Simulation summary

[r2SCAN] Zn3NiS4 (R3m): site magnetic moment (max.) = 1.14 Bohr magnetons, saturation magnetization = 0.00 T, magnitude of the spin polarization at the Fermi level = 0.0 %, energy advantage of parallel spin alignment over the best alternative arrangement = -22 meV per magnetic atom
[r2SCAN] K2OsTaO6 (Fm-3m): site magnetic moment (max.) = 1.16 Bohr magnetons, saturation magnetization = 0.00 T, energy advantage of parallel spin alignment over the best alternative arrangement = -203 meV per magnetic atom
[r2SCAN+rVV10] Mn(OH)3 (Cc): site magnetic moment (max.) = 3.34 Bohr magnetons, saturation magnetization = 0.91 T, energy advantage of parallel spin alignment over the best alternative arrangement = 4 meV per magnetic atom
[r2SCAN] Sc4Fe2AlSi3 (P21/m): site magnetic moment (max.) = 2.33 Bohr magnetons, saturation magnetization = 0.00 T, magnitude of the spin polarization at the Fermi level = 0.0 %, energy advantage of parallel spin alignment over the best alternative arrangement = -23 meV per magnetic atom
[r2SCAN] ScMnGa (P-62m): site magnetic moment (max.) = 3.79 Bohr magnetons, saturation magnetization = 0.00 T, magnitude of the spin polarization at the Fermi level = 0.0 %, energy advantage of parallel spin alignment over the best alternative arrangement = -111.8 meV per magnetic atom
[r2SCAN] USeS (Immm): site magnetic moment (max.) = 2.32 Bohr magnetons, saturation magnetization = 0.43 T, magnitude of the spin polarization at the Fermi level = 89 %, energy advantage of parallel spin alignment over the best alternative arrangement = 7.9 meV per magnetic atom; vs experiment: USeS (Pnma): net moment = 0.363 μB/atom (at 2 K, by SQUID magnetometry, on a single crystal)
[r2SCAN] LiMnAs (F-43m): site magnetic moment (max.) = 4.16 Bohr magnetons, saturation magnetization = 0.00 T, energy advantage of parallel spin alignment over the best alternative arrangement = -182 meV per magnetic atom; vs experiment: LiMnAs (tetragonal, antiferromagnetic, P4/nmm): ordered moment = 3.72 μB (for Mn, 1.6 K, neutron powder diffraction)
[r2SCAN] Li2CdMn4N4 (Pmm2) (remark: the magnetic order is undecided): site magnetic moment (max.) = 3.06 Bohr magnetons, saturation magnetization = 0.00 T, magnitude of the spin polarization at the Fermi level = 0.0 %, energy advantage of parallel spin alignment over the best alternative arrangement = -171 meV per magnetic atom
[r2SCAN+U] NiFe2O4 (P-1): site magnetic moment (max.) = 4.04 Bohr magnetons, energy advantage of parallel spin alignment over the best alternative arrangement = -166.1 meV per magnetic atom; vs experiment: NiFe2O4 (inverse spinel, Fd-3m): ordered moment = 4.73 μB (for Fe, octahedral B site, neutron diffraction)
[r2SCAN] KFeS2 (P21/c): site magnetic moment (max.) = 3.32 Bohr magnetons, saturation magnetization = 0.00 T, energy advantage of parallel spin alignment over the best alternative arrangement = -564 meV per magnetic atom; vs experiment: KFeS2 (C2/c): ordered moment = 2.43 μB (for Fe, moment 13 deg from chain axis)
[r2SCAN] MnRhP (F-43m): site magnetic moment (max.) = 3.52 Bohr magnetons, saturation magnetization = 0.81 T, magnitude of the spin polarization at the Fermi level = 51 %, energy advantage of parallel spin alignment over the best alternative arrangement = 47 meV per magnetic atom; vs experiment: MnRhP (P-62m): saturation moment per atom = 1 μB (4.2 K, magnetization)
[r2SCAN+U] cubic BaFeO3 (Pm-3m): site magnetic moment (max.) = 3.60 Bohr magnetons, saturation magnetization = 0.75 T, magnitude of the spin polarization at the Fermi level = 63 %, energy advantage of parallel spin alignment over the best alternative arrangement = 56.8 meV per magnetic atom; vs experiment: saturation moment per atom = 0.7 μB (cubic perovskite, powder, in a saturating field, magnetisation)
[r2SCAN+U] Ac2NiTcO6 (P4/mmm): site magnetic moment (max.) = 1.63 Bohr magnetons, saturation magnetization = 0.00 T, energy advantage of parallel spin alignment over the best alternative arrangement = -191 meV per magnetic atom
[r2SCANh] SrCo2ThO6 (P1): site magnetic moment (max.) = 2.95 Bohr magnetons, saturation magnetization = 0.00 T, energy advantage of parallel spin alignment over the best alternative arrangement = -14 meV per magnetic atom
[r2SCAN+U] CsZnFeF6 (Imma): site magnetic moment (max.) = 4.07 Bohr magnetons, saturation magnetization = 0.00 T, energy advantage of parallel spin alignment over the best alternative arrangement = -35 meV per magnetic atom
[HSE06] NaMn2AsTe (P4mm): site magnetic moment (max.) = 4.29 Bohr magnetons, saturation magnetization = 0.00 T, energy advantage of parallel spin alignment over the best alternative arrangement = -290 meV per magnetic atom